DFT results

BaHF (barium fluorohydride) in F-43m; DFT (LDA); ΔEf -2.35 eV atom⁻¹
InS in I4/mcm, +1.5% uniaxial strain along [110]; DFT-PBEsol; strain energy 0.523 meV/atom; σ_uniaxial (tensile > 0) 0.494 GPa
ordered Sn0.75Ge0.75Si1.5N4 in P1; DFT (LDA); effective mass of electrons 0.36 m0
C2 Mo1 Ta1 in P4/mmm, -2% uniaxial strain parallel to [110]; PET-MAD-S 1.6 (machine-learned potential); average volume per atom 10.6 Å3/atom
GaN (gallium(III) nitride), (0001)-plane biaxial strain: +2%, cell clamped out of plane; PET-MAD-S 1.6 (machine-learned potential) (remark: without LO-TO splitting); highest optical phonon frequency at Γ 655 cm⁻¹; vs experiment: unstrained GaN (P63mc): highest zone-centre phonon 692 cm⁻¹ (300 K, inelastic x-ray scattering)
AlGaMgO4 in R3m; DFT-r2SCAN; effective mass of electrons 0.34 m0
Ge3 Mo5 in I4/mcm, (001)-plane biaxial strain: +1.6%, cell clamped out of plane; DFT-r2SCAN; density of states within about 0.4 eV of the Fermi energy 0.619 states/eV per atom; strain energy 12.93 meV/atom; average in-plane stress (tensile positive) 8.242 GPa
ordered Sn0.125Ge0.625Si0.25 in R3m, -1.5% (0001) biaxial strain; DFT-PBE; lattice strain Δd/d0 of the (0001) planes 0.670 %